{"compound": "monoclinic copper mercury aluminum selenide CuHgAlSe₃", "space_group": "Cm", "method": "SG4", "volume per atom [Å^3/atom]": 23.5}
{"compound": "HfTa2TiO8", "space_group": "P2/m", "system": "at 7.5 GPa", "method": "DFT-r2SCAN", "cell parameter a [Å]": 4.738, "cell parameter along the b axis [Å]": 3.071, "unit cell dimension c [Å]": 9.416, "crystallographic density Dx [g/cm³]": 8.680, "mean nearest-neighbour distance [Å]": 1.992, "d_min(Hf–first shell) [Å]": 2.042}
{"compound": "monoclinic germanium(IV) oxide", "space_group": "P2₁/c", "method": "rev-vdW-DF2", "electron effective mass m* [m_e]": 0.51}
{"compound": "orthorhombic Ta-Nb-Mn compound TaNbMn", "space_group": "Imma", "method": "SevenNet-l3i5 (machine-learned potential)", "frequency of the lowest Γ-point optical mode (negative values denote imaginary frequencies) [cm-1]": 83.52}
{"compound": "orthorhombic ordered Mg₀.₆₂₅Cd₀.₃₇₅", "space_group": "Cmmm", "method": "BEEF-vdW", "calculated bandgap [eV]": 0.00}
{"compound": "NiAgAl2", "space_group": "Imm2", "method": "MS-PBEl", "volume per atom [Å^3/atom]": 14.4}
{"compound": "tetragonal elemental fluorine", "space_group": "I4/m", "system": "P = 8 GPa", "method": "rev-vdW-DF2", "harmonic average of the effective mass of holes over crystal directions [m_e]": 3.483}
{"compound": "monoclinic Sc₆TeO₄", "space_group": "C2/m", "method": "r2SCAN+rVV10", "volume per atom [Å^3/atom]": 14.5}
{"compound": "Ca2In3MnS8", "space_group": "R-3m", "method": "DFT-HSE06", "magnetic moment per atom [μB per atom]": 0.29}
{"compound": "beta-tellurium(IV) oxide", "space_group": "Pbca", "system": "P = 4 GPa", "method": "HSE06+D3", "calculated bandgap [eV]": 3.24, "lab value": "TeO2 (Pbca) at ambient pressure: optical gap = 3.7 eV (optical absorption)"}
{"compound": "cubic HfSTe", "space_group": "F4̄3m", "method": "DFT-r2SCAN", "ΔHf [eV atom⁻¹]": -1.36}
{"compound": "rhombohedral cadmium thioindate", "space_group": "R3m", "method": "HSE06+D3(BJ)", "calculated bandgap [eV]": 0.43, "lab value": "CdIn2S4 (Fd-3m): band gap = 2.35 eV (single crystal, room-temperature optical absorption)"}
{"compound": "orthorhombic scandium gallium aluminum nitride ScGa₃Al₂N₆", "space_group": "C222", "method": "PET-OMAD-S (machine-learned potential)", "Voigt–Reuss–Hill shear modulus [GPa]": 79.83, "VRH Young's modulus [GPa]": 208.2, "VRH Poisson's ratio": 0.304, "longitudinal wave velocity of the polycrystalline aggregate [km/s]": 7.760, "polycrystalline transverse sound velocity [km/s]": 4.117, "Debye temperature (elastic) [K]": 606.5}
{"compound": "orthorhombic Fe-Co-Pt-Ni compound Fe₂CoPt₂Ni₃", "space_group": "Pmmm", "method": "EAM (force field)", "compression modulus [GPa]": 188}
{"compound": "trigonal calcium yttrium selenide Ca₂YSe₃", "space_group": "P3̄m1", "method": "DFT-PBEsol", "elastic stiffness coefficient c33 [GPa]": 100.6, "elastic stiffness coefficient c44 [GPa]": 52.89, "VRH Poisson's ratio": 0.236, "longitudinal wave velocity of the polycrystalline aggregate [km/s]": 4.987, "polycrystalline transverse sound velocity [km/s]": 2.931, "Debye temperature (elastic) [K]": 334.1}
{"compound": "BaGa2B2Se7", "space_group": "R32", "method": "DFT-PBEsol", "ΔHf [eV atom⁻¹]": -0.45}
{"compound": "tetragonal scandium zinc antimonide Sc₂ZnSb₄", "space_group": "P4̄m2", "system": "biaxial ε∥ = -1.6%, (001) plane", "method": "PET-MAD-S 1.6 (machine-learned potential)", "strain energy [meV per atom]": 4.140, "mean in-plane normal stress in the tension-positive convention [GPa]": -1.728}
{"compound": "orthorhombic Ti₃SiB", "space_group": "Cmcm", "system": "P = 6 GPa", "method": "BEEF-vdW", "density of electronic states g(E) within roughly 0.2 eV on either side of the Fermi level [states/eV per atom]": 0.713}
{"compound": "triclinic indium orthoniobate", "space_group": "P1̄", "method": "DFT-r2SCAN", "ΔHf [eV atom⁻¹]": -2.45}
{"compound": "MnRhNi6", "space_group": "Fmmm", "method": "GAM", "remark": "doubtful: it includes the strain energy of another functional's geometry", "ΔHf [eV atom⁻¹]": -0.04}
{"compound": "K4Na2SbBi", "space_group": "P-6m2", "method": "DFT-r2SCAN", "volume per atom [Å^3/atom]": 38.5}
{"compound": "monoclinic Ga₄B₂N₄AsP", "space_group": "Cm", "method": "DFT-HSE06", "electron effective mass m* [m_e]": 0.33}
{"compound": "Hf4InGa", "space_group": "Cmmm", "method": "DFT-HSE06", "calculated bandgap [eV]": 0.00}
{"compound": "FeNi9Pd2", "space_group": "P4/mmm", "method": "EAM (force field)", "remark": "without LO-TO splitting", "highest-frequency Γ mode without LO–TO splitting [cm-1]": 296}
{"compound": "triclinic Cu₂B₂SSe₃", "space_group": "P1", "method": "DFT-r2SCAN", "electron effective mass m* [m_e]": 0.43}
{"compound": "monoclinic BiPSe₃", "space_group": "P2₁/m", "method": "DFT-r2SCAN", "ΔHf [eV atom⁻¹]": -0.11}
{"compound": "Al3Cu4", "space_group": "I4/mmm", "system": "-0.5% uniaxial strain along [001]", "method": "DFT-PBEsol", "remark": "doubtful", "axial stress under uniaxial loading (tensile positive) [GPa]": -0.827}
{"compound": "hexagonal CdZnSSe", "space_group": "P6₃mc", "system": "cell parameters taken from MgZnSSe", "method": "DFT-PBEsol", "median of the optical transition energies [eV]": 5.530}
{"compound": "trigonal Ru-Rh-Ni compound RuRh₄Ni₅", "space_group": "P3m1", "method": "AM05", "magnetic moment per atom [μB per atom]": 0.38}
{"compound": "rhombohedral Fe-Ni compound Fe₃Ni", "space_group": "R3̄m", "method": "DFT-PBEsol", "elastic stiffness coefficient c13 [GPa]": 83.00, "elastic stiffness coefficient c33 [GPa]": 361.3, "elastic stiffness coefficient c44 [GPa]": 68.12, "highest spin moment of any atom [μB]": 2.455, "VRH Poisson's ratio": 0.315, "longitudinal wave velocity of the polycrystalline aggregate [km/s]": 5.886}
{"compound": "RuPt2NiAl4", "space_group": "Cmmm", "method": "PET-OMat-S (machine-learned potential)", "Voigt–Reuss–Hill shear modulus [GPa]": 64.49, "VRH Young's modulus [GPa]": 173.0, "VRH Poisson's ratio": 0.341, "longitudinal wave velocity of the polycrystalline aggregate [km/s]": 5.180, "polycrystalline transverse sound velocity [km/s]": 2.543, "Debye temperature (elastic) [K]": 355.4}
{"compound": "cubic strontium hafnium platinum oxide Sr₂HfPtO₆", "space_group": "Fm3̄m", "system": "P = 2.5 GPa", "method": "DD-RSH-CAM", "E_onset (α = 10 μm⁻¹) [eV]": 6.207, "reflectivity R(λ = 589 nm) [%]": 11.61, "n at 589 nm": 2.034, "imaginary refractive index (589 nm)": 0.000, "n at 193 nm": 2.536, "imaginary refractive index (193 nm)": 0.239}